First-principles data

formula & symmetry & case & method & remark & result & lab value \\
\hline
sodium copper manganese oxide (NaCuMnO2) & #62 & - & PBE+U & - & lattice parameter a 6.182 Å; b-axis lattice constant 3.146 Å; lattice constant c 13.93 Å & - \\
α-Sn & #227 & -0.75% biaxial strain in the (001) plane & DFT-r2SCAN & - & crystallographic density Dx 5.611 g/cc; mean nearest-neighbor separation 2.837 Å; minimum distance from Sn to its nearest neighbors 2.837 Å; longest Sn bond length in the first coordination shell 2.837 Å; εzz (z normal to the (001) plane) 0.709 % & unstrained Sn (grey tin, Fd-3m): density 5.75 g/cm³ (293 K) \\
Ge3Si5 & #156 & -1.5% biaxial strain in the (0001) plane & PET-MAD-S 1.6 (machine-learned potential) & without LO-TO splitting & maximum zone-center phonon frequency (no LO-TO splitting) 501 cm-1 & - \\
epsilon-InSe & #187 & -2.4% biaxial strain in the (0001) plane, other dimensions held & PET-OMAD-S+D3(BJ) (machine-learned potential) & without LO-TO splitting & maximum zone-center phonon frequency (no LO-TO splitting) 243 cm-1 & unstrained InSe (P-6m2): highest zone-centre phonon 226 cm⁻¹ (Raman scattering) \\
Ga2AlAs3 & Imm2 & +2% biaxial strain in the (001) plane & DFT-PBEsol & without LO-TO splitting & maximum zone-center phonon frequency (no LO-TO splitting) 343 cm-1 & - \\
intermetallic Fe2CoNi & #123 & -1.5% uniaxial strain along [100] & DFT-PBEsol & - & total DOS at the Fermi energy 1.162 states/eV per atom; mean magnitude of the group velocity on the Fermi surface 2.958 10⁵ m/s; spin polarisation in the vicinity of the Fermi level -31.36 %; maximum local spin moment 2.486 μB; E_strained − E_unstrained 1.016 meV atom⁻¹; uniaxial tensile stress (negative in compression) -0.902 GPa & - \\
antifluorite Li2Se & #225 & +1.5% biaxial strain in the (110) plane, other dimensions held & DFT-PBE & - & mean nearest-neighbor separation 2.616 Å; minimum distance from Se to its nearest neighbors 2.616 Å; longest Se bond length in the first coordination shell 2.636 Å & - \\
cadmium magnesium bromide (CdMgBr4) & - & two-dimensional structure & DFT-HSE06 & - & electron affinity χ 3.5 eV & - \\
ZrGe3O8 & #21 & -1% biaxial strain in the (100) plane & rigid-ion Morse (force field) & - & E_strained − E_unstrained 2.371 meV atom⁻¹; average in-plane stress (σxx + σyy)/2 (tensile > 0) -3.413 GPa & - \\
scandium aluminum nitride (ScAlN2) & #123 & - & DFT (LDA) & - & computed Eg^dir 0.580 eV & - \\
rubidium manganese antimonide (RbMnSb) & #129 & on the lattice of CsMnSb & DFT-PBEsol & - & computed Eg^dir 0.568 eV & - \\
Ti2NbGe6 & C222 & - & TPSS & - & volume per atom 16 Å³/atom & - \\
hexagonal GaN & - & +1% biaxial strain in the (0001) plane & DFT-PBEsol & - & εzz (z normal to the (0001) plane) -0.475 % & - \\
Ge3Hf3N8 & #174 & - & PET-OMat-S (machine-learned potential) & - & elastic constant C44 26.50 GPa; Hill-averaged Poisson ratio 0.384; polycrystalline longitudinal sound velocity 5.217 km/s; aggregate shear-wave velocity VS 2.266 km/s; Debye temperature (elastic) 309.5 K & - \\
SnGeSeTe & #160 & +1% biaxial strain in the (11-20) plane & DFT-PBE & - & volume per atom 29 Å³/atom & - \\
tin oxide (SnO) & #31 & -2.4% biaxial strain in the (010) plane & rVV10 & - & computed bandgap energy 1.4 eV & unstrained SnO (P4/nmm): band gap 0.7 eV \\